| crystal | space group | system | functional | remark | result | experiment |
|---|---|---|---|---|---|---|
| YPt₂Ge | Pnma | - | r2SCAN | - | volume 18.2 Å³ per atom | - |
| Ga₃O₃(AsO₄) | R3m | - | derived from AMSET without the carriers' screening of phonons (r²SCAN's bands fitted to HSE06's, with spin-orbit coupling), and from the phonons' Boltzmann equation (r²SCAN) | - | peak figure of merit with electrons at 900 K for the lattice scaled from 300 K 0.119 | - |
| AgHg₂AlTe₄ | I-42m | - | r2SCAN | - | density 6.57 g/cm³; energy above competing phases 3 meV/atom; cohesive energy 2.37 eV/atom | - |
| TiCrAs₂ | P-3m1 | - | r2SCAN | - | formation energy -0.73 eV per atom | - |
| bilayer ruthenate Ca₃Ru₂O₇ | - | - | r2SCAN | the magnetic order is undecided | largest atomic moment 1.13 μB; magnetisation 0.32 T; size of the spin polarisation at Fermi level 100 %; lead of parallel spins over the best other order 0.0 meV per magnetic atom | ordered moment = 1.95 μB (orthorhombic bilayer Ruddlesden-Popper, single crystal, for Ru, vibrating sample magnetometry) |
| Sr4MnAs4 | P42/nmc | (210) surface | r2SCAN | - | surface energy 0.61 J/m² | - |
| Ca₂Pd₆Be | Fm-3m | - | r2SCAN | - | shear modulus 33 GPa; Young's modulus 90 GPa | - |
| Ba₂P₇Cl | P2₁/m | - | HSE06 | - | formation energy -0.93 eV per atom | - |
| TbInO3 | P63cm | - | Boltzmann equation in r²SCAN | - | share of the lattice thermal conductivity that is tunnelling between modes at 300 K by the Boltzmann equation in r2SCAN 4.09 %; ratio of the best direction's lattice thermal conductivity to the worst's at 300 K by the Boltzmann equation in r2SCAN 1.16; lattice thermal conductivity in its worst direction at 300 K by the Boltzmann equation in r2SCAN 12.36 W/(m K); mean width of the phonons, as a share of their frequency, at 300 K by the Boltzmann equation in r2SCAN 1.79 %; mean lattice thermal conductivity in r2SCAN at 300 K 13.0 W/(m K) | - |
| Zr₃SiC₂ | P6₃/mmc | - | r²SCAN with the coupling to phonons | - | Sommerfeld coefficient γ in r2SCAN, with any correction for spin-orbit coupling 6.05 mJ/(mol K²) | - |
| Nd₂RuAl₃ | P6₃/mmc | (11-20) face | r²SCAN+rVV10 | - | work function 3.52 eV | - |
| AgInTe2 | I-42d | - | HSE06 | - | calculated least direct gap 0.98 eV | smallest direct gap = 1.12 eV (300 K, absorption) |